DFT results

NbAl [Fd-3m] by MS2 → density of states within about 0.2 eV of the Fermi level 0.730 states/eV per atom, mean Fermi velocity 4.014 10⁵ m/s
CaGaSi [Imma] by r²SCAN → density of states within about 0.2 eV of the Fermi level 0.319 states/eV per atom, Drude plasma energy (mean over directions) 5.793 eV, resistivity times mean free path, ρλ (mean over directions) 14.04 10⁻¹⁶ Ω m²
HfV2N [P4/nmm] by AM05 → density of states within about 0.2 eV of the Fermi level 0.861 states/eV per atom
MgPtIn [F-43m] by MS2 → density of states within about 0.2 eV of the Fermi level 0.437 states/eV per atom, mean Fermi velocity 9.190 10⁵ m/s
Cu3AsS4 [P-43m], ε_biax = +0.8% in the (001) plane by PBEsol+D3 → density of states within about 0.2 eV of the Fermi level 0.286 states/eV per atom, energy relative to the unstrained cell 0.556 meV/atom, mean in-plane stress, positive in tension 0.675 GPa
CaRu2GeAs [I4mm], ε_biax = -0.5% in the (100) plane by optB88-vdW → density of states within about 0.2 eV of the Fermi level 0.565 states/eV per atom, energy relative to the unstrained cell 0.509 meV/atom, mean in-plane stress, positive in tension -0.911 GPa
Nb2C [P-3m1] by r²SCAN → density of states within about 0.2 eV of the Fermi level 0.331 states/eV per atom, mean Fermi velocity 3.376 10⁵ m/s
ZrNbCN [Pmma] by r²SCAN → density of states within about 0.2 eV of the Fermi level 0.214 states/eV per atom
YPd2ZnGa2 [P-3m1] by r2SCAN-L → density of states within about 0.2 eV of the Fermi level 0.424 states/eV per atom
CsCl-type TiRu, -3% [111] uniaxial strain by r²SCAN → density of states within about 0.2 eV of the Fermi level 0.226 states/eV per atom, mean Fermi velocity 7.554 10⁵ m/s, energy relative to the unstrained cell 10.70 meV/atom, uniaxial stress, positive in tension -7.988 GPa
Zr2Co2FeNi [C2/m], using the Zr2Co2NiPd cell parameters by MGGAC → density of states within about 0.2 eV of the Fermi level 0.866 states/eV per atom, spin polarisation near the Fermi level -12.48 %, largest spin moment on one atom 2.721 μB
Heusler TiCo2Al [Fm-3m], +1% uniaxial strain along [110] by LDA → density of states within about 0.2 eV of the Fermi level 0.747 states/eV per atom, mean Fermi velocity 2.513 10⁵ m/s, spin polarisation near the Fermi level 23.99 %, largest spin moment on one atom 0.402 μB [experiment: unstrained TiCo2Al (Fm-3m): ordered moment = 0.35 μB (for Co)]
CoZnSi [P21/m] by r2SCAN-L → density of states within about 0.2 eV of the Fermi level 0.451 states/eV per atom
CdZn2WAs4 [I-42m] by vdW-DF2 → density of states within about 0.2 eV of the Fermi level 0.280 states/eV per atom
MoPt3 [I4/mmm] by r²SCAN → density of states within about 0.2 eV of the Fermi level 0.717 states/eV per atom, mean Fermi velocity 4.585 10⁵ m/s
TaAu3 [Pmmn] by r2SCAN-L → density of states within about 0.2 eV of the Fermi level 0.317 states/eV per atom
La2AlSi [Amm2] by MS0 → density of states within about 0.2 eV of the Fermi level 0.847 states/eV per atom, mean Fermi velocity 2.713 10⁵ m/s
Ti2InAlC [P4/mmm] by MS2 → density of states within about 0.2 eV of the Fermi level 0.703 states/eV per atom
TaInSe2 [P-6m2] by PBEsol → density of states within about 0.2 eV of the Fermi level 0.393 states/eV per atom, mean Fermi velocity 4.614 10⁵ m/s, Drude plasma energy (mean over directions) 3.367 eV, Drude plasma energy (in the basal plane) 3.576 eV, Drude plasma energy (along c) 2.901 eV, resistivity times mean free path, ρλ (mean over directions) 24.64 10⁻¹⁶ Ω m²
Ba2IrCu [R3m], pressurized to 0.5 GPa by HSE03+SOC → density of states within about 0.2 eV of the Fermi level 0.437 states/eV per atom
BaCaAu2Bi2 [P-3m1], on the lattice of BaCaAu2Sb2 by PBEsol → density of states within about 0.2 eV of the Fermi level 0.138 states/eV per atom
MnAu5 [P-62m], sheared by +6.75% between the [0001] and [1-100] axes by PBEsol+SOC → density of states within about 0.2 eV of the Fermi level 0.436 states/eV per atom, largest spin moment on one atom 4.001 μB, largest orbital moment on one atom, in size 0.011 μB
PtAgCu3 [R3m], using the NiAgCu3 cell parameters by vdW-DF-C09 → density of states within about 0.2 eV of the Fermi level 0.305 states/eV per atom
BP [P-6m2] by PBEsol → density of states within about 0.2 eV of the Fermi level 0.307 states/eV per atom, mean Fermi velocity 14.31 10⁵ m/s, energy relative to the zinc blende structure 1226 meV/atom